Compound & Symmetry & Case & Method & Remark & Result & observed \\
\hline
Hf2PtSe4Te2 & Cm & - & rev-vdW-DF2 & - & volume per atom 25.8 Å³/atom & - \\
K2NaLaF6 & #87 & biaxial ε∥ = -0.75%, (001) plane & hybrid DFT (HSE06) & - & average electron effective mass 0.57 m0 & - \\
NiWSe4 & P2/c & +1.5% uniaxial strain along [100] & HISS & - & near-Fermi-level density of states (DOS, window half-width ≈ 0.4 eV) 0.449 states/eV per atom & - \\
LaNbS4 & #88 & at the lattice parameters of LaVS4 & DFT (r2SCAN) & - & ⟨dNN⟩ 2.376 angstrom; average distance from the Nb site to its 4 nearest neighbors 2.271 angstrom & - \\
Cd4Sn2SeTe5 & P3m1 & - & MACE-MPA-0 (machine-learned potential) & - & volume per atom 29.3 Å³/atom & - \\
ordered Cs0.5Rb0.5O & #15 & at the lattice parameters of CsKO2 & hybrid DFT (HSE06) & - & calculated energy gap 3.55 eV & - \\
BaVI4 & #10 & - & DFT-PBEsol & - & magnetization M 0.50 μ_B/atom & - \\
BaZrP2 & #166 & - & rev-vdW-DF2 & - & lowest zone-centre optic mode frequency (negative when imaginary) 100.1 1/cm & - \\
ordered NbS1.5Te0.5 & - & two-dimensional (2D) nanosheet, uniaxial strain of +1.6% parallel to the shortest primitive vector, no Poisson relaxation & hybrid DFT (HSE06) & - & calculated energy gap 0.00 eV & - \\
Ag2In2GaSn3 & C222 & +2% biaxial strain in the (100) plane, other dimensions held & DFT-PBEsol & doubtful: the k-mesh, or the interpolation on it, may be too coarse & strain energy 6.472 meV atom⁻¹; avg. in-plane stress (+ = tension) 2.209 GPa & - \\
CsNa2TaSe3O & Cm & at 3 GPa & DFT-PBEsol & - & volume per atom 24.9 Å³/atom & - \\
In3BP4 & #38 & - & DFT-PBEsol & - & volume per atom 21.5 Å³/atom & - \\
TaSiP & P4/nmm & - & SevenNet-l3i5 (machine-learned potential) & - & ΔEf -0.70 eV per atom & - \\
NbW3S3Se5 & #156 & - & rev-vdW-DF2 & - & volume per atom 19.9 Å³/atom & - \\
RuGe4 & #152 & - & DFT (r2SCAN) & - & volume per atom 17.4 Å³/atom & - \\
Rb2NaTa3O9 & #164 & - & DFT-PBEsol & - & volume per atom 12.8 Å³/atom & - \\
Sr2Mg2SiGe & Pmc21 & - & PBEsol+D3(BJ) & doubtful: it includes the strain energy of another functional's geometry & ΔEf -0.59 eV per atom & - \\
ZrICl & #1 & ordered P1 structure & r2SCAN+D3(BJ)+SOC & doubtful: it includes the strain energy of another functional's geometry & ΔEf -1.59 eV per atom & - \\
tungsten diarsenide (WAs2) & #36 & - & DFT-PBEsol & - & volume per atom 16.8 Å³/atom & - \\
MoB & I41/amd & at 4 GPa & PET-MAD-S 1.6 (machine-learned potential) & - & volume per atom 10.1 Å³/atom & MoB (I41/amd) at ambient pressure: volume 10.23 Å³/atom (diffraction) \\
Rb2Ge2PAs & #156 & - & DFT-PBEsol & - & volume per atom 27.3 Å³/atom & - \\
MgRhZn2O6 & #146 & at 5 gigapascals & DFT-PBEsol & - & near-Fermi-level density of states (DOS, window half-width ≈ 0.2 eV) 0.689 states/eV per atom & - \\
Y3TiO & #221 & - & DFT (r2SCAN) & - & B0 73 GPa & - \\
Li4NiN2 & #71 & - & DFT-PBEsol & not the ground state; doubtful: two programs disagree under PBEsol & largest local magnetic moment (spin contribution) 0.977 μB & - \\
Zr2Si5C7 & #160 & - & PET-OMat-S (machine-learned potential) & - & volume per atom 12.2 Å³/atom & - \\
Au3Mg & #139 & - & DFT (r2SCAN) & - & crystal density 14.76 g cm⁻³; ⟨dNN⟩ 2.896 angstrom; cell parameter a 4.095 angstrom; unit-cell edge length c 8.255 angstrom; average distance from the Mg site to its 12 nearest neighbors 2.903 angstrom & - \\
K4Au2PBi & #38 & +2% strain along the [100] axis, no transverse cell relaxation & LMBJ & - & calculated direct band gap 1.720 eV & - \\
Ba2SnTiO6 & #123 & Pmm2 starting configuration & DFT (LDA) & - & volume per atom 13.0 Å³/atom & - \\
Li2US3 & #12 & - & hybrid DFT (HSE06) & - & magnetization M 0.33 μ_B/atom & - \\
Mo3S4Te2 & P3m1 & -3% biaxial strain in the (0001) plane, other dimensions held & DFT (r2SCAN) & - & calculated energy gap 0.00 eV & - \\
Ag2AlGaSe4 & #82 & - & DFT (LDA) & - & calculated direct band gap 0.577 eV & - \\
Cd5Hg2STe6 & #8 & biaxial ε∥ = -2.4%, (001) plane & Stillinger-Weber (force field) & - & strain energy 8.529 meV atom⁻¹; avg. in-plane stress (+ = tension) -1.760 GPa & - \\